Crystal & Space group & System & Functional & Remark & Result & observed \\
\hline
tetragonal La2O6RuSc & #87 & - & MACE-MPA-0 (machine-learned potential) & - & lowest zone-center optical phonon frequency (negative if imaginary) -125.0 1/cm & - \\
La$_2$ReO$_5$ & P4/n, tetragonal & - & r²SCAN+D3(BJ) & - & lowest zone-center optical phonon frequency (negative if imaginary) 69.26 1/cm & - \\
Nb$_4$CN$_3$ & Pm$\bar{3}$m, cubic & - & PET-OMat-S (machine-learned potential) & - & lowest zone-center optical phonon frequency (negative if imaginary) -239.7 1/cm & - \\
CdSbS$_2$Br & C2/m, monoclinic & under uniaxial strain of +3% in the [100] direction & GGA-PBEsol & - & lowest zone-center optical phonon frequency (negative if imaginary) 32.42 1/cm; ⟨ε$_∞$⟩ 8.995; orientationally averaged refractive index in the long-wavelength limit 2.999 & - \\
TlSbO2 & P4mm & -0.75% biaxial strain in the (001) plane & PBE+D3(BJ) & - & lowest zone-center optical phonon frequency (negative if imaginary) 79.52 1/cm; ⟨ε$_∞$⟩ 7.338; orientationally averaged refractive index in the long-wavelength limit 2.709 & - \\
3C-SiC & F-43m & +1% biaxial strain in the (001) plane & PET-OMat-S (machine-learned potential) & - & lowest zone-center optical phonon frequency (negative if imaginary) 762.8 1/cm & - \\
Sc4AlN5 & R-3m & - & MACE-MPA-0 (machine-learned potential) & - & lowest zone-center optical phonon frequency (negative if imaginary) 126.8 1/cm & - \\
Hg$_5$S$_2$Se$_2$Te & R3m, rhombohedral & - & PET-OMat-S (machine-learned potential) & - & lowest zone-center optical phonon frequency (negative if imaginary) 17.83 1/cm & - \\
CaHgF$_4$ & Cmmm, orthorhombic & - & GGA-PBE & doubtful & lowest zone-center optical phonon frequency (negative if imaginary) 72.08 1/cm & - \\
2H-CuAlO$_2$ & - & - & GGA-PBEsol & - & lowest zone-center optical phonon frequency (negative if imaginary) 72.57 1/cm; ⟨ε$_∞$⟩ 5.652; orientationally averaged refractive index in the long-wavelength limit 2.377; linear birefringence (e-ray index minus o-ray index) -0.348 & CuAlO2 (R-3m): electronic permittivity = 5.1 (single crystal, in the basal plane, fit to refractive-index dispersion from interference fringes) \\
NiZnSn$_2$ & P$\bar{3}$m1, trigonal & biaxial ε$_∥$ = -2%, (0001) plane & SevenNet-l3i5 (machine-learned potential) & - & lowest zone-center optical phonon frequency (negative if imaginary) 101.9 1/cm & - \\
TaN & P6$_3$/mmc, hexagonal & - & PET-OMAD-S (machine-learned potential) & - & lowest zone-center optical phonon frequency (negative if imaginary) 92.09 1/cm & - \\
BiSeCl & Pnma, orthorhombic & - & GGA-PBE & - & lowest zone-center optical phonon frequency (negative if imaginary) 17.05 1/cm; ⟨ε$_∞$⟩ 6.105; orientationally averaged refractive index in the long-wavelength limit 2.471 & - \\
ZrTiInC & P$\bar{6}$m2, hexagonal & - & PET-OMat-S (machine-learned potential) & - & lowest zone-center optical phonon frequency (negative if imaginary) 59.81 1/cm & - \\
TiNb$_7$ & P2/m, monoclinic & - & SevenNet-0 (machine-learned potential) & - & lowest zone-center optical phonon frequency (negative if imaginary) 56.82 1/cm & - \\
ordered Sn$_{0.5}$Ge$_{0.5}$O$_2$ & Cmmm, orthorhombic & under uniaxial strain of -1.5% in the [001] direction & GGA-PBE & - & lowest zone-center optical phonon frequency (negative if imaginary) 38.26 1/cm & - \\
B20 CoSi & P2$_1$3, cubic & -3% biaxial strain in (001), no Poisson relaxation & PET-MAD-S 1.6 (machine-learned potential) & - & lowest zone-center optical phonon frequency (negative if imaginary) 216.1 1/cm & - \\
KAlMo2O8 & P-3m1 & at 3 GPa & GGA-PBEsol & - & lowest zone-center optical phonon frequency (negative if imaginary) -49.68 1/cm; ⟨ε$_∞$⟩ 3.258; orientationally averaged refractive index in the long-wavelength limit 1.805; linear birefringence (e-ray index minus o-ray index) -0.045 & - \\
K$_3$As & Fm$\bar{3}$m, cubic & - & DFT-LDA & - & lowest zone-center optical phonon frequency (negative if imaginary) 70.25 1/cm & - \\
Rb$_3$K$_3$Ag$_2$O$_2$ & P$\bar{4}$m2, tetragonal & - & GGA-PBE & - & lowest zone-center optical phonon frequency (negative if imaginary) 34.35 1/cm & - \\
Au$_3$CdPb & P3m1, trigonal & - & PET-OMAD-S (machine-learned potential) & - & lowest zone-center optical phonon frequency (negative if imaginary) 44.69 1/cm & - \\
cubic CsCdCl3 & Pm-3m & - & vdW-DF-C09 & - & lowest zone-center optical phonon frequency (negative if imaginary) 40.62 1/cm & - \\
Ca$_4$SbBiO & I4mm, tetragonal & - & r²SCAN & - & lowest zone-center optical phonon frequency (negative if imaginary) 70.46 1/cm & - \\
wurtzite GaAs & P63mc & - & revPBE & - & lowest zone-center optical phonon frequency (negative if imaginary) 61.18 1/cm & - \\
LaNbO$_4$ & P$\bar{4}$m2, tetragonal & - & GGA-PBEsol & - & lowest zone-center optical phonon frequency (negative if imaginary) -229.5 1/cm & - \\
BaSrTi$_2$O$_6$ & Amm2, orthorhombic & biaxial ε$_∥$ = +2.4%, (001) plane & r²SCAN & - & lowest zone-center optical phonon frequency (negative if imaginary) -209.8 1/cm & - \\
ordered Cd$_{0.5}$Zn$_{0.5}$Te & P3m1, trigonal & biaxial ε$_∥$ = +1%, (0001) plane & bond-order (force field) & - & lowest zone-center optical phonon frequency (negative if imaginary) 62.50 1/cm & - \\
Ge$_3$C & P$\bar{4}$m2, tetragonal & - & GFN1-xTB (tight binding) & - & lowest zone-center optical phonon frequency (negative if imaginary) 78.81 1/cm & - \\
Li$_6$PbO$_5$ & I4mm, tetragonal & - & MACE-MPA-0 (machine-learned potential) & - & lowest zone-center optical phonon frequency (negative if imaginary) -168.3 1/cm & - \\
rock-salt ZrN & Fm$\bar{3}$m, cubic & +3% biaxial strain in (001), no Poisson relaxation & RPBE & - & lowest zone-center optical phonon frequency (negative if imaginary) 384.4 1/cm & - \\
Hf$_3$Nb$_2$O$_{10}$ & I4/mmm, tetragonal & - & MACE-MPA-0 (machine-learned potential) & - & lowest zone-center optical phonon frequency (negative if imaginary) 48.27 1/cm & - \\
Pb$_2$ZrHfO$_6$ & P4/mmm, tetragonal & - & GGA-PBE & - & lowest zone-center optical phonon frequency (negative if imaginary) -117.8 1/cm & - \\